Calculated properties

* wurtzite HgTe: PBEsol (remark: doubtful) modulus of rigidity (Hill average) 12.91 GPa, isotropic Young's modulus in the Voigt–Reuss–Hill (VRH) scheme 35.09 GPa, C11 59.48 GPa, C12 37.11 GPa, C13 26.88 GPa, C33 72.86 GPa; vs observed: HgTe (F-43m): shear modulus = 14.7 GPa, Young's modulus = 39.4 GPa (290 K, Hill average from single-crystal stiffnesses)